Simulation summary

YAlSe3 (Pm) by HSE → calculated Eg (direct) 2.56 eV, calculated SOC-corrected band gap 2.42 eV
Ni5Se8(100) surface (F-43m), non-spin-polarized by r2SCAN+rVV10 → surface energy γ 0.54 J m⁻²
SrPt4P6(101) surface (C2/c) by r²SCAN (remark: may be polar) → surface energy γ 1.49 J m⁻²
UFeGa (P-62m) by r²SCAN → calculated bandgap energy 0.00 eV
Ti3Ni4Al2 (P-3m1) by r²SCAN → compression modulus 165 GPa
NiIr3Si2 (P21/m) by r2SCAN, from the Fermi surface → average plasma frequency 2.98 eV
Cd2SiTe4 (I-42m) by r²SCAN → E_f -0.36 eV atom⁻¹
Ca6N3HCl2 (P-3m1) by HSE → calculated Eg (direct) 3.27 eV
NaLuO2 (R-3m) by r²SCAN → volume per atom 13.1 Å³/atom
Tb3InC (Pm-3m) by r²SCAN (remark: 4f moments left out) → magnetic moment 0.00 Bohr magnetons per atom
Mn2FeAl3 (P4/mmm), neutral Fe vacancy by r²SCAN → total magnetic moment difference (cell with one vacancy minus perfect cell) 3.93 μB
B2 ScZn (Pm-3m) by r2SCAN+rVV10 → E_f -0.41 eV atom⁻¹; vs lab value: formation enthalpy -83 kJ/mol (298 K, high-temperature direct synthesis calorimetry)
Sr16Y7Bi8GeO48 (P1) by r2SCANh → E_f -2.58 eV atom⁻¹
FeB-type YPt (Pnma) by r²SCAN → calculated bandgap energy 0.00 eV
CaTiO3 (R-3), (01-12) surface by r²SCAN (remark: on (01−12), next to O and Ti) → energy barrier for H2 dissociation from the molecularly adsorbed state (r²SCAN) 0.76 eV, kinetic barrier to dissociative adsorption of H2 gas with the r2SCAN meta-GGA 0.629 eV, H2 dissociated-state energy with the fragments next to each other (r2SCAN meta-GGA) 0.14 eV, r2SCAN transition-state energy for H2 dissociation 0.63 eV
Ca16HfV15O48 (P-1) by r2SCAN+U → shear modulus of elasticity 104 GPa, tensile modulus 263 GPa